DFT results

Task: estimate the PBEsol result for cubic NiPd₃ [Pm-3m, No. 221].
Answer: electronic density of states near the Fermi level (within about 0.2 eV) 1.758 states/eV per atom, average Fermi velocity 2.677 10⁵ m/s, spin polarization near the Fermi level -52.34 %, shear modulus (VRH average) 69.69 GPa, E_VRH 187.8 GPa and second-order elastic constant C11 262.4 GPa

Task: estimate the PBEsol result for trigonal ordered CdSe₀.₂₅Te₀.₇₅ [P3m1, No. 156] (-1% biaxial strain in the (0001) plane).
Answer: strain energy 1.755 meV per atom and mean in-plane stress σ∥ (positive = tensile) -0.752 GPa

Task: estimate the MS2 result for Ti4Al2CN [P-3m1].
Answer: electronic density of states near the Fermi level (within about 0.2 eV) 0.412 states/eV per atom

Task: estimate the revPBE result for monoclinic Li₂PbO₂ [C2/c, No. 15].
Answer: average volume per atom 16 Å^3/atom

Q: What does LAK give for trigonal Ta₆CN₂ [P312, No. 149] (+1.2% uniaxial strain along [0001])?
A: The theoretical bandgap energy is 0.0 eV.

Task: estimate the PBEsol result for tetragonal ordered Ge₀.₅Si₀.₅O₂ [I4₁md, No. 109] (+2.25% uniaxial strain along [001], other dimensions held) (remark: doubtful).
Answer: strain energy 7.685 meV per atom

Q: What does PBE give for LaCo9Pt2 [P4/mbm]?
A: The formation energy is -0.1 eV atom⁻¹.

Q: What does LDA give for hexagonal CaZn₅ [P6/mmm, No. 191]?
A: The electronic density of states near the Fermi level (within about 0.2 eV) is 0.320 states/eV per atom.

Q: What does r2SCAN give for Na2ScTa2O8 [P4/mmm] (remark: doubtful: it includes the strain energy of another functional's geometry)?
A: The formation energy is -2.4 eV atom⁻¹.

Q: What does r2SCAN give for monoclinic KLaZrTiO₆ [P2/m, No. 10] (remark: without LO-TO splitting)?
A: The top zone-centre optical mode is 804 cm-1.

Q: What does LDA give for spinel HgAl₂S₄?
A: The average volume per atom is 19 Å^3/atom.
In the lab, HgAl2S4 (I-4) shows a volume of 22.07 Å³/atom (diffraction).

Task: estimate the r2SCAN result for Pd [Fm-3m].
Answer: electronic density of states near the Fermi level (within about 0.2 eV) 2.060 states/eV per atom and average Fermi velocity 2.913 10⁵ m/s

Q: What does PBEsol give for monoclinic ordered Hg₀.₁₂₅Mg₀.₈₇₅Te [Pm, No. 6]?
A: The formation energy is -0.7 eV atom⁻¹.

Q: What does r2SCAN give for AlTa5C6 [P-3m1]?
A: The theoretical bandgap energy is 0.0 eV.

Task: estimate the PBE result for rhombohedral ordered CoGe₀.₂₅Si₀.₇₅ [R3, No. 146] (+1.5% biaxial strain in the (0001) plane, other dimensions held).
Answer: strain energy 6.947 meV per atom and mean in-plane stress σ∥ (positive = tensile) 6.462 GPa

Task: estimate the PBEsol+D3(BJ) result for tetragonal ordered In₀.₅Al₀.₅N [I-42d, No. 122] (+3.6% biaxial strain in the (001) plane, other dimensions held).
Answer: strain energy 35.21 meV per atom and mean in-plane stress σ∥ (positive = tensile) 11.88 GPa

Q: What does PBEsol give for trigonal YInGa₂O₆ [P-3m1, No. 164] (+1.5% biaxial strain in the (0001) plane)?
A: The harmonic mean of the directional hole effective masses is 1.971 m_e, the strain energy is 3.583 meV per atom and the mean in-plane stress σ∥ (positive = tensile) is 3.283 GPa.

Q: What does PW91 give for AlB2-type HfB₂ [P6/mmm, No. 191]?
A: The electronic density of states near the Fermi level (within about 0.2 eV) is 0.096 states/eV per atom.

Task: estimate the SevenNet-0 (machine-learned potential) result for trigonal ordered HgSe₀.₅Te₀.₅ [P3m1, No. 156].
Answer: frequency of the lowest Γ-point optical mode (negative values denote imaginary frequencies) 17.81 cm-1

Q: What does PET-MAD-S 1.6+D3(BJ) (machine-learned potential) give for WZ InAs?
A: The average volume per atom is 28 Å^3/atom.
Experiment gives InAs (F-43m) a volume of 27.79 Å³/atom (diffraction).

Task: estimate the PBE+D3(BJ) result for rhombohedral ordered AlTe₀.₅Se₀.₅ [R3m, No. 160] (on the lattice of Ga2TeSe) (remark: without LO-TO splitting).
Answer: top zone-centre optical mode 447 cm-1

Q: What does PET-OMAD-S (machine-learned potential) give for orthorhombic K₂S₃ [Pnma, No. 62]?
A: The average volume per atom is 26 Å^3/atom.
In the lab, K2S3 (Cmc21) shows a volume of 27.08 Å³/atom (diffraction).

Task: estimate the HSEsol result for monoclinic ordered W₀.₅Mo₀.₅Si₂ [P2, No. 3] (remark: doubtful: the step to a band edge, which was taken from another method's bands, may not hold here).
Answer: theoretical Eg (direct) 1.039 eV

Q: What does PBE+D3(BJ) give for trigonal ordered AlSe₀.₂₅S₀.₇₅ [P3m1, No. 156]?
A: The static k value is 8.

Task: estimate the LAK result for monoclinic HfGeSi₂O₈ [Pm, No. 6] (+1.5% biaxial strain in the (010) plane).
Answer: theoretical bandgap energy 2.7 eV

Q: What does r2SCAN give for Sn3SiO8 [P2/m] (at 5 GPa)?
A: The harmonic mean of the directional hole effective masses is 1.578 m_e.

Task: estimate the HSE06 result for a freestanding sheet of VOBr (-0.75% biaxial strain in its plane) (remark: doubtful: this k-mesh is coarse for a metal).
Answer: electron affinity 4.5 eV

Q: What does PW91 give for tetragonal rutile VO₂?
A: The electronic density of states near the Fermi level (within about 0.2 eV) is 0.518 states/eV per atom, the spin polarization near the Fermi level is 97.17 % and the max. atomic spin moment ms is 0.936 μ_B.

Q: What does PBEsol give for rhombohedral Cr₂CN [R-3m, No. 166] (spins alternating (11-20) planes)?
A: The total magnetic moment per atom is 0.0 μ_B/atom.

Task: estimate the PBE result for trigonal VNbCN [P3m1, No. 156] (+3% biaxial strain in the (11-20) plane, other dimensions held).
Answer: avg. NN distance rNN 2.151 Å, minimum distance from Nb to its nearest neighbors 2.217 Å and longest Nb bond length in the first coordination shell 2.265 Å

Q: What does PBE+rVV10L give for a freestanding sheet of GeScSbTe₄ (remark: doubtful)?
A: The ionization potential is 5.7 eV.

Q: What does PET-OMat-S+D3(BJ) (machine-learned potential) give for rhombohedral PbGeAs₂ [R3m, No. 160]?
A: The frequency of the lowest Γ-point optical mode (negative values denote imaginary frequencies) is 39.00 cm-1.